Computed values

With DD-RSH-CAM, we obtain for Sr2CdO3 [P-3m1] a calculated E_g (direct) of 4.795 eV.
With HSE06, we obtain for ilmenite-type lithium niobate (-0.5% (0001) biaxial strain) a calculated E_g (direct) of 5.513 eV. As measured, unstrained LiNbO3 (R3c) has a smallest direct gap of 3.8 eV (single crystal, optical absorption).
With PBE0, we obtain for NaNCO [Cmcm] a calculated E_g (direct) of 7.084 eV.
Calculations on indium vanadate [Cmcm] with evGW0@r2SCAN yield a calculated E_g (direct) of 5.970 eV.
With LC-ωPBE, we obtain for Cu2GaBS4 [I-4] a calculated E_g (direct) of 7.795 eV, an isotropic shear modulus μ (Hill approximation) of 54.83 GPa, a polycrystalline Young's modulus (Hill) of 141.3 GPa, a C11 of 157.5 GPa, a C12 of 81.10 GPa and a C13 of 89.90 GPa.
With TASK, we obtain for MgCd₂Cl₆ [C2/m] a calculated E_g (direct) of 5.893 eV.
With HSE06, we obtain for InGa₂Al₃Sb₆ [P3m1] (P = 2 GPa) a calculated E_g (direct) of 0.908 eV.
Calculations on Pb₃S₂Se [I4/mmm] (P = 4 GPa) with SCAN+rVV10 yield a calculated E_g (direct) of 0.264 eV.
Calculations on cubic calcium fluoride (shear strain of +1.12% between the [110] and [001] directions) with HSE06 yield a calculated E_g (direct) of 9.574 eV, a strain energy per atom of 0.233 meV/atom and a shear stress τ of 0.351 GPa. Experimentally, unstrained CaF2 (fluorite, Fm-3m) has a smallest direct gap of 11.7 eV (single crystal, Γ15-Γ1 interband transition, above exciton peak, reflection spectra).
With MN15, we obtain for Te₂Se [R3m] (+2.4% equibiaxial strain in (0001), other strain components zero) a calculated E_g (direct) of 1.882 eV.
Calculations on MgAl2O4 spinel [Fd-3m] with PBEsol+D3(BJ) yield a calculated E_g (direct) of 5.301 eV.
Calculations on SrMg₂H₆ [P4/mmm] (P = 12 GPa) with DD-r2SCANH yield a calculated E_g (direct) of 4.876 eV.
With HSE06, we obtain for YScIn₂N₄ [R-3m] a calculated E_g (direct) of 3.126 eV.
Calculations on barium peroxide [Cmcm] ([010] axis strained uniaxially by -3.6%) with PBEsol yield a calculated E_g (direct) of 2.864 eV.
With HISS+SOC, we obtain for ZrPt₂S₃Se₃ [Cm] a calculated E_g (direct) of 1.769 eV.
Calculations on In2AlGa3As6 [P1] with r2SCAN+D3(BJ) yield a calculated E_g (direct) of 0.824 eV.
Calculations on Ga₂AlPSb₂ [Imm2] with DD-RSH-CAM yield a calculated E_g (direct) of 1.365 eV.
Calculations on Sc3CuO6 [P-1] (+3% biaxial strain in the (010) plane, other dimensions held) with PBEsol yield a calculated E_g (direct) of 0.711 eV.
With PBEsol+SOC, we obtain for Ga₂GeS [I-42d] (P = 4 GPa) a calculated E_g (direct) of 0.969 eV.
With MN12-SX, we obtain for AgBiOSe [P4/nmm] (-3% biaxial strain in the (110) plane) a calculated E_g (direct) of 1.398 eV.
With HSE06, we obtain for ScGaAl₂N₄ [P3m1] ([0001] axis strained uniaxially by -0.5%) a calculated E_g (direct) of 4.378 eV.
With HISS, we obtain for Cd₂SnSiP₄ [I-4] a calculated E_g (direct) of 2.373 eV.
Calculations on wurtzite zinc telluride [P6₃mc] ([0001] axis strained uniaxially by +3%) with DD-RSH-CAM yield a calculated E_g (direct) of 2.228 eV. When ZnTe (P63mc) is measured, the band gap is 2.3 eV (nanostructure, micro-photoluminescence of single nanowires at room temperature).
With DD-r2SCANH, we obtain for CN₂OS₂ [P2₁2₁2₁] (P = 1 GPa) a calculated E_g (direct) of 4.784 eV.